formula	space group	case	theory	result	observed
Sr2ZnO2(SeO4)	P21	-	r²SCAN	formation energy -2.01 eV/atom	-
WPt3	I4/mmm	-	r²SCAN	centre of the filled Pt d states -4.17 eV	-
MoIrAl3	Pm-3m	-	r²SCAN	net magnetic moment 0.32 μB/atom	-
monoclinic BaHfAg<sub>4</sub>	P2/m	NM calculation	r²SCAN	volume 24.7 Å³/atom	-
monoclinic BaC<sub>2</sub>O<sub>4</sub>·H<sub>2</sub>O	C2/m	-	the RPA on the volume (on r2SCAN's orbitals)	volume by the RPA 11.59 Å³ per atom	volume = 11.55 Å³/atom (293 K, diffraction)
hexagonal Ti<sub>2</sub>Fe<sub>3</sub>Si	P6<sub>3</sub>/mmc	-	PBEsol	formation energy -0.60 eV/atom	Ti2Fe3Si (alloy, P63/mmc): formation enthalpy = -335.4 kJ/mol (isoperibolic calorimetry)
CaIr2O5	P2/m	-	r²SCAN	volume 11.4 Å³/atom	-
cubic LiRh<sub>2</sub>Al	Fm-3m	(210) slab	r²SCAN	work function 3.99 eV	-
orthorhombic CoSnO<sub>4</sub>	Cmcm	-	r2SCAN+U+rVV10	calculated least direct gap 1.52 eV	-
orthorhombic Mg<sub>4</sub>BAsSe<sub>4</sub>	Cmc2<sub>1</sub>	-	r2SCAN+rVV10	formation energy -1.11 eV/atom	-
BaYCuO3	P21/c	-	r²SCAN	volume 17.9 Å³/atom	-
cubic Co<sub>4</sub>Pd<sub>12</sub>S<sub>7</sub>	I-43m	-	r²SCAN	largest atomic moment 1.79 μB; magnetisation 0.00 T; size of the spin polarisation at Fermi level 0.00 %; lead of parallel spins over the best other order -32 meV per magnetic atom	-
orthorhombic InSn<sub>3</sub>Sb	Imma	-	r2SCAN+rVV10	density 7.24 g/cm³; energy above competing phases 117 meV/atom; cohesive energy 3.13 eV/atom; states at Fermi level 0.45 per eV per atom	-
tetragonal Cd<sub>4</sub>AsPBr<sub>2</sub>	I-42m	-	r2SCAN+rVV10	formation energy -0.44 eV/atom	-
hexagonal BaRu<sub>2</sub>O<sub>5</sub>	P6<sub>3</sub>mc	-	r²SCAN	formation energy -1.69 eV/atom	-
monoclinic ZrTaVO<sub>7</sub>	P2/c	-	r2SCAN+rVV10	volume 13.8 Å³/atom	-
monoclinic Ba<sub>3</sub>Mn<sub>3</sub>O<sub>7</sub>	Cc	-	HSE06	formation energy -2.30 eV/atom	-
trigonal Co<sub>3</sub>MnO<sub>8</sub>	P-3m1	-	r²SCAN	largest atomic moment 2.53 μB; magnetisation 0.00 T; size of the spin polarisation at Fermi level 100 %; lead of parallel spins over the best other order -41.4 meV per magnetic atom	-
HfW4C5	P63/mmc	-	r²SCAN	formation energy -0.28 eV/atom	-
trigonal PtAlNbO<sub>6</sub>	P312	-	r²SCAN	density 7.40 g/cm³; energy above competing phases 147 meV/atom; cohesive energy 5.76 eV/atom	-
monoclinic In<sub>2</sub>Ge<sub>3</sub>N<sub>4</sub>	C2/m	NM calculation	r²SCAN	formation energy -0.07 eV/atom	-
Cs2ZnPb	Cmcm	-	HSE06	calculated band gap 0.70 eV	-
HfZrSe2S2	P2/m	-	r2SCAN+rVV10	volume 24.1 Å³/atom	-
AgCo(SeO3)2	P21/c	-	HSE06	volume 13.5 Å³/atom	-
orthorhombic iron(II) sulfide (FeS)	Fmmm	-	r²SCAN	largest atomic moment 3.10 μB; magnetisation 0.00 T; lead of parallel spins over the best other order -258 meV per magnetic atom	FeS (P-62c): ordered moment = 3.21 μB (for Fe)
monoclinic Zr<sub>2</sub>TiGe<sub>3</sub>N<sub>8</sub>	P2<sub>1</sub>/m	-	r²SCAN	net magnetic moment 0.00 μB/atom	-
orthorhombic Y<sub>2</sub>BC<sub>2</sub>H	Pnma	-	r²SCAN	volume 14.2 Å³/atom	-
triclinic MoAu₂CO₆	P-1, no. 2	-	r2SCAN+rVV10	net magnetic moment 0.01 μB/atom	-
tetragonal TiV<sub>4</sub>CrGa<sub>2</sub>	P4<sub>2</sub>/mcm	-	r²SCAN	density 6.42 g/cm³; energy above competing phases 81 meV/atom; cohesive energy 4.29 eV/atom; states at Fermi level 0.90 per eV per atom	-
orthorhombic Nb<sub>2</sub>Mn<sub>4</sub>Ga<sub>3</sub>C<sub>3</sub>	Cmcm	-	r²SCAN	formation energy -0.30 eV/atom	-
hexagonal TaCoB	P-62m	NM calculation	r²SCAN	formation energy -0.56 eV/atom	-
trigonal KLaAg<sub>6</sub>Sc<sub>3</sub>SbO<sub>12</sub>	P312	-	r²SCAN	volume 15.3 Å³/atom	-